| crystal | space group | system | method | remark | result | expt. |
|---|---|---|---|---|---|---|
| Y8BTe4S3 | #166 | substitutional carbon impurity at the sulfur site, on 1 of 6 sublattice sites | r²SCAN | - | cell length a 8.067 angstrom; lattice parameter c 20.94 angstrom; average nearest-neighbor distance at the 6-coordinate dopant site 2.579 angstrom; volumetric strain based on volume per atom -1.287 % | - |
| PbBiPO5 | #2 | - | PBEsol | - | directional harmonic mean hole mass ⟨1/m_h*⟩⁻¹ 2.118 mₑ | - |
| Ir2NiCu2Al5 | Amm2 | - | PBEsol | - | ΔH_f -0.6 eV atom⁻¹ | - |
| CrPd2Au | #123 | - | r²SCAN | - | DOS within ~0.4 eV of E_F 0.856 states/eV per atom; electron spin polarization in an energy window around E_F 58.25 %; largest on-site spin moment 3.640 μB | - |
| CoSe | - | substitutional arsenic impurity at the selenium site in a sheet, on 1 of 18 sublattice sites | PET-OMat-S (machine-learned potential) | - | energy of substitution 0.5 eV | - |
| ZrPd7As2 | #139 | - | PBEsol | - | ΔH_f -0.6 eV atom⁻¹ | - |
| SrZnO2 | Pnma | (100) surface, 8.7 Å film | HSE06 | doubtful: the cells may differ in a second way, such as a distortion that only some of them made, so their differences needn't come from the stated change | calculated direct gap E_g,dir 2.781 eV | SrZnO2 (Pnma): band gap = 3.95 eV (nanostructure, optical absorption edge) |
| V4NiGaC2 | P-6m2 | Al substituting for Ga, 1 in 4 | r²SCAN | - | cell length a 2.879 angstrom; lattice parameter c 12.59 angstrom; average nearest-neighbor distance at the 12-coordinate dopant site 2.790 angstrom; volumetric strain based on volume per atom 0.062 % | - |
| Gd2GeO5 | #14 | substitutional rhodium impurity at the germanium site, on 1 of 4 sublattice sites | PBEsol | - | cell length a 9.309 angstrom; cell length b 7.082 angstrom; lattice parameter c 6.685 angstrom; average nearest-neighbor distance at the 4-coordinate dopant site 1.926 angstrom; volumetric strain based on volume per atom -1.308 % | - |
| ScOBr | - | sheet | LDA | - | E_vac − E_CBM 4.5 eV | - |
| Mn3Ga4(0001) | #166 | 13.0 Å thick film | HSE06 | doubtful | work function Φ 5.0 eV | - |
| NbAu2 | #191 | - | mBEEF | - | DOS within ~0.4 eV of E_F 0.342 states/eV per atom | - |